First-principles data

With HSE, we obtain for VReO6 in P1 a calculated least direct gap of 2.16 eV.
Calculations on PaScSr₂O₆ in P2₁/c with HSE yield a calculated least direct gap of 5.51 eV.
With HSE, we obtain for Mn₃Rb₂Se₄ in C222 a calculated least direct gap of 2.97 eV.
With r²SCANh, we obtain for InRbSe₂ in I4̄2d a calculated least direct gap of 2.36 eV, a density of 4.36 g/cm³ and an energy above competing phases of 50 meV/atom.
Calculations on Al₂BaSe₄ in I422 with HSE yield a calculated least direct gap of 4.18 eV.
With HSE, we obtain for CePbBr₆ in P3̄1c a calculated least direct gap of 1.84 eV.
With r²SCAN, we obtain for Be₂MgH₆ in Ibam a calculated least direct gap of 5.57 eV.
Calculations on NaAlF4 in Cmcm with GGA-PBE yield a calculated least direct gap of 6.66 eV.
Calculations on IrLiF₄ in I4̄2m with r²SCAN+U yield a calculated least direct gap of 2.00 eV.
Calculations on LuTlS₂ in R3̄m with HSE yield a calculated least direct gap of 3.23 eV.
Experiment gives SnPbO3 (Fd-3m) a band gap of 2.8 eV (powder, UV-vis diffuse reflectance). With HSE, we obtain for SnPbO₃ in Imma a calculated least direct gap of 3.80 eV.
With HSE, we obtain for TiRb₂I₆ in P3̄m1 a calculated least direct gap of 1.68 eV.
With r²SCAN+rVV10, we obtain for GdBa₂KSe₄ in Cmcm a calculated least direct gap of 2.40 eV.
With r²SCAN0, we obtain for AlLuF₆ in R3̄ a calculated least direct gap of 10.98 eV, a density of 4.56 g/cm³ and an energy above competing phases of 28 meV/atom.
Experiment gives GaO2H (Pnma) a band gap of 4.9 eV (nanostructure, UV-vis absorption). Calculations on β-GaO₂H with HSE yield a calculated least direct gap of 5.21 eV.
Calculations on HgTl₂Br₄ in Fd3̄m with HSE yield a calculated least direct gap of 2.45 eV.